Simulation summary

rhombohedral ScBiSbInO6 (R3, rhombohedral), P = 2 GPa / AM05 / computed smallest direct gap: 3.103 eV
Al4P2AsSb (R3m), at 2 GPa / r2SCAN0 / computed smallest direct gap: 2.417 eV
tetragonal zircon VBiO4 (I4_1/amd, tetragonal) / PBE0 / computed smallest direct gap: 4.596 eV
orthorhombic SiSSe (Ima2, orthorhombic) / HSE06+D3 / computed smallest direct gap: 3.805 eV
CdZn5O6 (C222), on the lattice of MgZn5O6 / HSE06 / computed smallest direct gap: 2.107 eV
orthorhombic SiGe2S6 (Fdd2, orthorhombic) / r2SCAN / computed smallest direct gap: 2.710 eV
triclinic HgAgNaGeSSe3 (P1, triclinic), +2% biaxial strain parallel to (010) / DSH+SOC / computed smallest direct gap: 1.575 eV
SbSeCl (P21/m), on the lattice of AsSeCl / HSE06+D3(BJ) / computed smallest direct gap: 1.496 eV
CdZnSSe (P-4m2), on the lattice of MgZnSSe / HSE06 / computed smallest direct gap: 2.256 eV; vs observed: Cd0.5Zn0.5S0.5Se0.5 (wurtzite, P63mc): band gap 2.45 eV (film, 300 K, optical transmission)
B20 RuSi / SOGGA11 / computed smallest direct gap: 0.301 eV; vs observed: band gap 0.26 eV (electrical transport)
monoclinic BiMg4SbN6 (Cm, monoclinic) / PBEsol / computed smallest direct gap: 0.884 eV
rhombohedral Sc3SbSe2Te4 (R3m, rhombohedral) / HSE06+D3(BJ) / computed smallest direct gap: 1.034 eV / harmonic average of the effective mass of holes over crystal directions: 0.490 m_0
monoclinic HgCdSr4As4 (Cm, monoclinic), -0.5% biaxial strain parallel to (001) / PBEsol / computed smallest direct gap: 0.271 eV
rhombohedral InLaSe2 (R3m, rhombohedral) / HSE06 / computed smallest direct gap: 2.311 eV
AlBN2 (Cm), +1% biaxial strain in the (010) plane / rev-vdW-DF2 / computed smallest direct gap: 2.791 eV
monoclinic CaMgRa2Se4 (P2/m, monoclinic), in the Ba2MgCaSe4 lattice / PBEsol / computed smallest direct gap: 1.574 eV
monoclinic Sc3K3Se2STe3 (Cm, monoclinic) / TASK / computed smallest direct gap: 2.159 eV
FrK3Br4 (Cmmm) / HSE06 / computed smallest direct gap: 5.180 eV
trigonal Sn2HfSSe5 (P3m1, trigonal) / HSEsol / computed smallest direct gap: 1.648 eV
SrSn5Te6 (C2/m) / HSE06 / computed smallest direct gap: 0.646 eV / harmonic average of the effective mass of holes over crystal directions: 0.096 m_0
trigonal YLi2NaSb2 (P-3m1, trigonal) / r2SCAN / computed smallest direct gap: 1.055 eV
tetragonal YNaF4 (P4/mmm, tetragonal) / HSE06 / computed smallest direct gap: 9.419 eV
trigonal Al5InAsSb5 (P3m1, trigonal), +3% biaxial strain parallel to (11-20) / HISS / computed smallest direct gap: 1.123 eV / E(ε) − E(0): 20.00 meV per atom / average in-plane normal stress (+ tensile, − compressive): 3.591 GPa
tetragonal AlAgSe2 (P-4m2, tetragonal) / B1WC / computed smallest direct gap: 1.747 eV; vs observed: AlAgSe2 (I-42d): band gap 2.55 eV
BaMoO4 (Cmcm), on the lattice of SrMoO4 / PBEsol / computed smallest direct gap: 3.840 eV; vs observed: unstrained BaMoO4 (scheelite, I41/a): optical gap 4.5 eV (powder, ball-milled 5 h at 500 rpm, crystallite size 24 nm, UV-Vis absorption)
monoclinic W4Zn3MgO16 (P2, monoclinic) / PBEsol / computed smallest direct gap: 3.029 eV
tetragonal MgRb2Cl2Br2 (I4/mmm, tetragonal) / HSE06 / computed smallest direct gap: 5.636 eV / harmonic average of the effective mass of holes over crystal directions: 1.940 m_0
orthorhombic HgCdS2 (Pmc2_1, orthorhombic) / r2SCANh / computed smallest direct gap: 1.249 eV
BeCd3Te4 (I-42m) / LDA / computed smallest direct gap: 0.941 eV
orthorhombic Na2SrSiTe4 (I222, orthorhombic), in the SrAg2SiTe4 lattice / HSE06 / computed smallest direct gap: 1.611 eV
monoclinic VAg2PO6 (C2/m, monoclinic), +2% biaxial strain parallel to (010) / r2SCAN / computed smallest direct gap: 2.197 eV
rhombohedral MgPb3S3Se (R3m, rhombohedral) / r2SCAN / computed smallest direct gap: 1.011 eV